[MACE-MPA-0 (machine-learned potential)] chalcopyrite silver gallium disulfide (I4̄2d), +2.4% uniaxial strain along [110]: atomic volume = 22.4 A^3/atom; vs experiment: unstrained AgGaS2 (I-42d): volume = 21.30 Å³/atom (diffraction)